DFT-PBEsol gives Fe2CoGe (space group P4/mmm) a lattice constant a of 3.477 Å, a lattice constant c of 3.743 Å, a density of 8.928 g/cm³ and a mean distance to the nearest neighbour of 2.458 Å.
DFT-PBEsol predicts that RbTlCu2F6 (space group I422) (at 4 gigapascals) has a lattice constant a of 5.675 Å, a lattice constant c of 7.998 Å, a density of 6.844 g/cm³, a mean distance to the nearest neighbour of 2.143 Å and a mean distance from the Tl site to its 12 nearest neighbours of 2.835 Å.
DFT-r2SCAN gives Bi2Se3 (space group P2_1/m) a lattice constant a of 7.387 Å, a lattice constant b of 4.163 Å, a lattice constant c of 10.38 Å, a density of 6.813 g/cm³, a mean distance to the nearest neighbour of 2.851 Å and a β of the conventional cell of 90.35 °. Experimentally, Bi2Se3 (R-3m) has a density of 7.27 g/cm³ (solid at its melting point).
DFT-PBEsol predicts that LiNbO3-type ZnSnO3 has a lattice constant a of 5.286 Å, a lattice constant c of 14.03 Å, a density of 6.812 g/cm³ and a mean distance to the nearest neighbour of 2.009 Å. Experiment gives ZnSnO3 (R3c) a = 5.262, c = 14.003 Å (powder).
r2SCAN+rVV10 gives NbMoTe4 (space group P-3m1) ((0001) plane strained biaxially by -1%) a lattice constant a of 3.581 Å, a lattice constant c of 28.30 Å, a density of 7.390 g/cm³, a mean distance to the nearest neighbour of 2.757 Å, a shortest distance from Te to its first shell of neighbours of 2.729 Å and a longest distance from Te to its first shell of neighbours of 2.784 Å.
DFT-r2SCAN predicts that Hf3IrAu2Al3 (space group P-62m) (at 8 gigapascals) has a lattice constant a of 6.591 Å, a lattice constant c of 4.043 Å, a density of 13.13 g/cm³, a mean distance to the nearest neighbour of 2.614 Å, a shortest distance from Au to its first shell of neighbours of 2.560 Å and a longest distance from Au to its first shell of neighbours of 2.835 Å.
r2SCAN+D3(BJ) predicts that Mo2NbSnS8 (space group Amm2) ([001] axis strained uniaxially by -1.6%) has a lattice constant a of 12.17 Å, a lattice constant b of 6.827 Å, a lattice constant c of 11.29 Å, a density of 4.674 g/cm³, a mean distance to the nearest neighbour of 2.434 Å and a shortest distance from Sn to its first shell of neighbours of 2.537 Å.
DFT-r2SCAN predicts that Rb2MnBr4 (space group Fmmm) (-2% uniaxial strain along [001]) has a lattice constant a of 7.580 Å, a lattice constant b of 7.588 Å, a lattice constant c of 16.65 Å, a density of 3.783 g/cm³, a mean distance to the nearest neighbour of 2.859 Å and a shortest distance from Br to its first shell of neighbours of 2.642 Å.
DFT-r2SCAN predicts that LaY3Ge2Mo2O16 (space group C2) ((010) plane strained biaxially by -1.5%) has a lattice constant a of 7.192 Å, a lattice constant b of 11.30 Å, a lattice constant c of 7.166 Å, a density of 5.696 g/cm³, a mean distance to the nearest neighbour of 1.867 Å and a shortest distance from Ge to its first shell of neighbours of 1.765 Å.
r2SCAN+D3(BJ) gives Mo3PtS7Te (space group Pm) ([100] axis strained uniaxially by -2.4%) a lattice constant a of 5.514 Å, a lattice constant b of 3.338 Å, a lattice constant c of 12.79 Å, a density of 5.920 g/cm³, a mean distance to the nearest neighbour of 2.391 Å and a shortest distance from Te to its first shell of neighbours of 2.699 Å.
DFT-r2SCAN gives MgZn6S6Se (space group R3m) ((0001) plane strained biaxially by -2%) a lattice constant a of 3.785 Å, a lattice constant c of 67.20 Å, a density of 4.111 g/cm³, a mean distance to the nearest neighbour of 2.332 Å, a shortest distance from S to its first shell of neighbours of 2.313 Å and a longest distance from S to its first shell of neighbours of 2.448 Å.
DFT-r2SCAN predicts that PdIn3Bi3 (space group I4mm) has a lattice constant a of 3.302 Å, a lattice constant c of 34.05 Å, a density of 9.641 g/cm³ and a mean distance to the nearest neighbour of 3.126 Å.
DFT-r2SCAN gives Ge3Si (space group P2_1/m) ((001) plane strained biaxially by +2%) a lattice constant a of 6.656 Å, a lattice constant b of 4.031 Å, a lattice constant c of 6.785 Å, a density of 4.487 g/cm³, a mean distance to the nearest neighbour of 2.430 Å and a shortest distance from Si to its first shell of neighbours of 2.413 Å.
DFT-PBEsol predicts that Mn2Ga2Si (space group P-3m1) ((0001) plane strained biaxially by -1%) has a lattice constant a of 3.957 Å, a lattice constant c of 4.998 Å, a density of 6.796 g/cm³, a mean distance to the nearest neighbour of 2.398 Å, a shortest distance from Si to its first shell of neighbours of 2.354 Å and a longest distance from Si to its first shell of neighbours of 2.354 Å.
DFT-HSE06 predicts that BaNiO2 (space group Cmcm) (+1.6% biaxial strain in the (100) plane) has a lattice constant a of 5.710 Å, a lattice constant b of 9.286 Å, a lattice constant c of 4.864 Å, a density of 5.873 g/cm³, a mean distance to the nearest neighbour of 2.079 Å and a shortest distance from Ni to its first shell of neighbours of 1.881 Å. Experiment gives BaNiO2 (Cmcm) a = 5.735, b = 9.19, c = 4.755 Å (diffraction, on the paper's own axes).
DFT-r2SCAN predicts that HfZr2CrC4 (space group P-1) (C2/m order) has a lattice constant a of 3.268 Å, a lattice constant b of 5.568 Å, a lattice constant c of 5.572 Å, a density of 8.014 g/cm³ and a mean distance to the nearest neighbour of 2.245 Å.
DFT-PBEsol predicts that Pd3Pt2Ni3 (space group R3m) (at 12 GPa) has a lattice constant a of 2.649 Å, a lattice constant c of 50.29 Å, a density of 14.44 g/cm³, a mean distance to the nearest neighbour of 2.554 Å, a shortest distance from Pt to its first shell of neighbours of 2.548 Å and a longest distance from Pt to its first shell of neighbours of 2.757 Å.
DFT-PBEsol gives CoPtPdCu (space group P4mm) (spin-parallel state) a lattice constant a of 2.699 Å, a lattice constant c of 7.130 Å, a density of 13.56 g/cm³ and a mean distance to the nearest neighbour of 2.597 Å.
DFT-PBEsol gives Pb2Zn2SSe3 (space group Cm) a lattice constant a of 13.63 Å, a lattice constant b of 3.827 Å, a lattice constant c of 7.106 Å, a density of 7.329 g/cm³, a mean distance to the nearest neighbour of 2.606 Å and a β of the conventional cell of 95.75 °.
DFT-r2SCAN gives V5Si (space group Cmmm) ((001) plane strained biaxially by -2%) a lattice constant a of 3.997 Å, a lattice constant b of 12.04 Å, a lattice constant c of 3.219 Å, a density of 6.061 g/cm³, a mean distance to the nearest neighbour of 2.532 Å and a shortest distance from Si to its first shell of neighbours of 2.566 Å.
rev-vdW-DF2 predicts that Zn2Al2S2Se3 (space group P-3m1) has a lattice constant a of 3.783 Å, a lattice constant c of 15.52 Å, a density of 4.193 g/cm³ and a mean distance to the nearest neighbour of 2.374 Å.
DFT-r2SCAN gives LaW2Si2C (space group P4/mmm) a lattice constant a of 4.231 Å, a lattice constant c of 5.490 Å, a density of 9.710 g/cm³ and a mean distance to the nearest neighbour of 2.334 Å.
DFT-HSE06 predicts that thortveitite-type Lu2Si2O7 (at 1.5 gigapascals) has a lattice constant a of 6.749 Å, a lattice constant b of 8.834 Å, a lattice constant c of 4.716 Å, a density of 6.257 g/cm³, a mean distance to the nearest neighbour of 1.728 Å and a shortest distance from Lu to its first shell of neighbours of 2.198 Å. Measurements on Lu2Si2O7 (C2/m) find a = 6.762, b = 8.835, c = 4.711 Å (293 K, X-ray diffraction, on the paper's own axes). Measurements on Lu2Si2O7 (thortveitite type, monoclinic, C2/m) at ambient pressure find a density of 6.23 g/cm³.
r2SCAN+rVV10 gives WSTe (space group Cm) a lattice constant a of 27.91 Å, a lattice constant b of 3.345 Å, a lattice constant c of 5.769 Å, a density of 8.642 g/cm³, a mean distance to the nearest neighbour of 2.511 Å and a β of the conventional cell of 101.4 °.
DFT-HSE06 predicts that Ga2Al4N3P3 (space group Cm) ((100) plane strained biaxially by -2%) has a lattice constant a of 18.39 Å, a lattice constant b of 3.417 Å, a lattice constant c of 5.581 Å, a density of 3.621 g/cm³, a mean distance to the nearest neighbour of 2.008 Å and a shortest distance from Al to its first shell of neighbours of 1.866 Å.
DFT-PBEsol gives MnFe4Co4Ni (space group P4mm) ([110] axis strained uniaxially by +3%) a lattice constant a of 2.471 Å, a lattice constant c of 17.39 Å, a density of 8.960 g/cm³, a mean distance to the nearest neighbour of 2.424 Å, a shortest distance from Ni to its first shell of neighbours of 2.442 Å and a longest distance from Ni to its first shell of neighbours of 2.523 Å.
DFT-PBEsol predicts that tetragonal Zn3P2 has a lattice constant a of 7.969 Å, a lattice constant c of 11.22 Å, a density of 4.810 g/cm³ and a mean distance to the nearest neighbour of 2.339 Å. Experiment gives it a = 8.1, c = 11.45 Å (tetragonal) and a density of 4.55 g/cm³ (tetragonal D5_9 type).
DFT-HSE06 predicts that Ga2InPAs2 (space group P3m1) has a lattice constant a of 4.064 Å, a lattice constant c of 19.98 Å, a density of 5.054 g/cm³, a mean distance to the nearest neighbour of 2.452 Å, a shortest distance from As to its first shell of neighbours of 2.459 Å and a longest distance from As to its first shell of neighbours of 2.633 Å.
DFT-r2SCAN predicts that Ti10ON (space group P-1) ([001] axis strained uniaxially by +1%) has a lattice constant a of 5.092 Å, a lattice constant b of 5.572 Å, a lattice constant c of 7.651 Å, a density of 4.689 g/cm³, a mean distance to the nearest neighbour of 2.068 Å and a shortest distance from Ti to its first shell of neighbours of 2.058 Å.
DFT-r2SCAN gives HfZr2PdNi3Sb4 (space group Pm) (-1.6% biaxial strain in the (001) plane) a lattice constant a of 6.690 Å, a lattice constant b of 4.127 Å, a lattice constant c of 7.576 Å, a density of 8.982 g/cm³, a mean distance to the nearest neighbour of 2.590 Å and a shortest distance from Hf to its first shell of neighbours of 2.758 Å.
DFT-HSE06 gives Mg2STe (space group Fdd2) a lattice constant a of 8.583 Å, a lattice constant b of 8.584 Å, a lattice constant c of 11.98 Å, a density of 3.134 g/cm³ and a mean distance to the nearest neighbour of 2.549 Å.
rev-vdW-DF2 predicts that V2Nb2S5Se3 (space group Pm) (spin-restricted) has a lattice constant a of 5.742 Å, a lattice constant b of 3.312 Å, a lattice constant c of 11.96 Å, a density of 4.998 g/cm³ and a mean distance to the nearest neighbour of 2.419 Å.